At the r2SCAN+rVV10 level, trigonal Rh₄Cu₃Ge₂ (P3̄m1, no. 164) shows an atomic volume of 13 Å3/atom.
According to DFT (LDA), orthorhombic AlIn₄Sb₅ (Imm2, no. 44) has an atomic volume of 33 Å3/atom.
According to DFT (r2SCAN), monoclinic Bi₂Sn₂O₇ (bismuth stannate) (C2/m, no. 12) (under 12 GPa pressure) has a lowest ω_opt(Γ) (< 0 if imaginary) of 69.21 cm-1, an ε_∞ (isotropic average) of 5.410 and a direction-averaged n(0) of 2.326.
At the DFT (PBEsol) level, NbIrLi (P-62m) shows a B_0 of 179 GPa.
According to DFT (PBEsol), trigonal PbLaSbO₆ (P312, no. 149) (+2% biaxial strain parallel to (112̄0)) has a strain energy of 5.655 meV atom⁻¹ and an avg. in-plane stress (+ = tension) of 3.008 GPa.
According to DFT (PBEsol), trigonal Ga₂In₄P₃As₃ (P3m1, no. 156) (under 1 GPa pressure) (remark: doubtful: differences from other cells or methods may come from unequal k-meshes, smearings or other settings; without LO-TO splitting) has a maximum zone-center phonon frequency (no LO-TO splitting) of 359 cm-1.
At the PET-OMAD-S (machine-learned potential) level, tetragonal Rb₂HI (P4/mmm, no. 123) (remark: doubtful: the cell and its end members may not have kept one structure) shows an energy relative to the composition-weighted average of RbI and RbH in their Fm3̄m forms of 91.44 meV atom⁻¹.
At the LAK level, zinc-blende cadmium sulfide (+0.5% axial strain in the [001] direction) shows an atomic volume of 27 Å3/atom. In experiments on unstrained CdS (F-43m), the volume is 24.81 Å³/atom (diffraction).